Calculated properties

Compound  Space group  System  Theory  Atomic volume [A^3/atom]  experiment
Ca$_{5}$ZnFe$_{6}$Te$_{6}$O$_{36}$  P3, No. 143  -  r2SCAN+U  12.4  -
Ni$_{7}$Pd$_{2}$B$_{8}$ (nickel palladium boride)  C2/m, No. 12  -  r²SCAN  8.6  -
Cu3As  P63cm  -  r2SCAN+rVV10  13.2  Cu3As (P-3c1): volume 13.48 Å³/atom (diffraction)
Ta$_{3}$Nb$_{2}$O$_{11}$ClF  Cmcm, No. 63  -  r2SCAN+D4  14.9  -
BaAl$_{2}$Se$_{4}$ (barium aluminum selenide)  I$\bar{4}$, No. 82  -  r2SCAN+rVV10  29.3  -
CsBaCa$_{2}$SnSb  P4/nmm, No. 129  -  r2SCAN+rVV10  40.4  -
La$_{3}$GeTe$_{2}$  Immm, No. 71  -  r2SCAN+D4  33.0  -
intermetallic Mg$_{5}$Tl$_{3}$  P6$_{3}$/mcm, No. 193  -  r²SCAN  23.9  -
Ge$_{2}$SeS  Pmc2$_{1}$, No. 26  -  HSE  23.0  -
Mg$_{4}$SnAs$_{4}$ (magnesium tin arsenide)  Pnma, No. 62  -  r2SCAN+rVV10  24.2  -
Ba$_{8}$Pd$_{8}$O$_{23}$ (barium palladium oxide)  P$\bar{1}$, No. 2  no spin  r²SCAN  15.4  -
LiTa$_{2}$N$_{3}$ (lithium tantalum nitride)  P3$_{1}$12, No. 151  -  r²SCAN  9.9  -
Li$_{11}$Mg$_{6}$Al$_{15}$As$_{4}$Se$_{8}$S$_{20}$  P$\bar{4}$2m, No. 111  -  r²SCAN  21.6  -
intermetallic Y$_{2}$PdGa  P2$_{1}$/m, No. 11  -  r²SCAN  23.0  -
NbIn32Sn16Te15  P-4  -  r2SCAN+rVV10  35.9  -
Zr$_{4}$TaC$_{5}$ (zirconium tantalum carbide)  I4/m, No. 87  -  r²SCAN  12.6  -